First-principles data

Crystal  Space group  Case  Method  Cell volume per atom [Å3/atom]  lab value
magnesium tin selenide (Mg2SnSe4)  I-42m, tetragonal  -  r2SCAN+SOC  29  -
Zr5TiSn2  I4/mmm  -  HISS  22  -
barium calcium fluoride (BaCaF2)  R-3m, rhombohedral  -  SCAN  26  -
Sr3CaS3O  P4/mmm  -  r2SCAN  24  -
chalcopyrite ZnGeP2  -  -  r2SCAN  20  volume = 20.05 Å³/atom (diffraction)
calcium indium oxide (Ca3InO)  Pm-3m, cubic  external pressure of 6 GPa  r2SCAN  21  -
CdAlSbSe  R3m, rhombohedral  -3% (0001) biaxial strain  PBEsol  27  -
Zr3SeS5  R3, rhombohedral  +1% (0001) biaxial strain  HSE06+D3  24  -
zirconium tantalum carbide (ZrTa2C)  Cmmm, orthorhombic  -1% (001) biaxial strain  PBEsol  16  -
SrSiO3  Pm-3m  at 10 GPa  HSE06  9  SrSiO3 (C2/c) at ambient pressure: volume = 14.92 Å³/atom (293 K, diffraction)
potassium lithium cadmium telluride (KLiCdTe2)  I-4m2, tetragonal  -  PBEsol  30  -
TeS2  R-3m  +3.6% uniaxial strain along [11-20]  HSE06+D3  26  -